DFT results

According to LDA, orthorhombic YB$_2$ (yttrium diboride) in #63 has a density of states within about 0.2 eV of the Fermi level of 0.458 states/eV per atom.

At the GGA-PBEsol level, monoclinic B$_2$SiGe$_3$P$_2$ in #5 shows a bulk modulus of 111 GPa.

According to GGA-PBEsol, BeCd4Se3Te2 in Imm2 has a bulk modulus of 51 GPa.

At the TASK level, InAl3PAs3 in Pmm2 (-3% uniaxial strain along [010]) shows a computed smallest direct gap of 2.084 eV.

According to GGA-PBEsol, trigonal SnHgPbS$_3$ in #156 has a lowest optical phonon at the zone centre (negative if imaginary) of 49.99 cm⁻¹.

According to GGA-PBEsol, trigonal Ga$_3$Ba$_3$Ge$_2$SbO$_{14}$ in #150 has a static dielectric constant of 11.8.

At the LDA level, SrCa2Cd in P4mm shows a density of states within about 0.2 eV of the Fermi level of 0.948 states/eV per atom.

According to GGA-PBEsol, tetragonal AlNaPo$_2$ in #140 has an elastic constant C11 of 25.93 GPa, an elastic constant C12 of 26.46 GPa, an elastic constant C13 of 12.39 GPa, an elastic constant C33 of 69.23 GPa and an elastic constant C44 of 12.11 GPa.

At the LDA level, orthorhombic CdCu$_2$GeS$_2$Se$_2$ in #42 shows a lowest optical phonon at the zone centre (negative if imaginary) of 49.92 cm⁻¹.

According to r2SCAN+D3(BJ), SrMgBr2 in R-3m has a computed band gap of 0.68 eV.

According to GGA-PBEsol, orthorhombic AlMg$_2$Hg$_3$Y$_3$La$_3$ in #44 has an elastic Debye temperature of 188.6 K.

At the TM level, orthorhombic WZrHf$_2$N$_4$ in #25 shows a density of states within about 0.2 eV of the Fermi level of 0.359 states/eV per atom.

At the revPBE0 level, tetragonal HgMgTe$_2$ in #115 shows a computed band gap of 2.06 eV.

According to DD-r2SCANH+SOC, SeO2 in Fdd2 has a computed band gap of 4.44 eV.

At the LDA level, CS2 in Cmce (at 1.5 GPa) (remark: without LO-TO splitting) shows a highest zone-center phonon frequency of 1548 cm⁻¹. When CS2 (Cmce) at ambient pressure is measured, the highest zone-centre phonon is 1530 cm⁻¹ (ATR infrared).

According to vdW-DF2, trigonal PbCaSO$_6$ in #149 has a volume of 13.4 Å³ per atom.

According to HSE, rhombohedral ZnMgBa$_6$O$_8$ in #155 has a formation energy of -2.40 eV per atom.

According to r²SCAN, GaAl2P2As in P3m1 (+0.75% biaxial strain in the (0001) plane) has a lattice constant a of 3.943 Å, a lattice constant c of 9.548 Å, a density of 3.365 g/cm³, a mean distance to the nearest neighbour of 2.384 Å, a shortest distance from As to its first shell of neighbours of 2.429 Å and a longest distance from As to its first shell of neighbours of 2.452 Å.

At the TASK level, rhombohedral Al$_2$CaB$_2$O$_7$ in #155 (remark: doubtful) shows a hole mass (harmonic mean over directions) of 4.925 m_e.

According to HISS, monoclinic SnLi in #10 has a density of states within about 0.4 eV of the Fermi level of 0.235 states/eV per atom.

At the GGA-PBEsol level, rhombohedral AlNiPdBa in #160 shows a bulk modulus of 58 GPa.

According to PET-MAD-S 1.6 (machine-learned potential), hexagonal BeLiAs in #187 has a formation energy of 0.27 eV per atom.

According to optB88-vdW, Sc2Al3 in P4/m has a formation energy of -0.46 eV per atom.

According to OFR2, beta-molybdenum digermanide in #139 (+1.6% uniaxial strain along [001]) has a density of states within about 0.2 eV of the Fermi level of 0.241 states/eV per atom, a mean Fermi velocity of 3.911 10⁵ m/s, an energy relative to the unstrained cell of 3.952 meV/atom and a uniaxial stress, positive in tension of 4.673 GPa.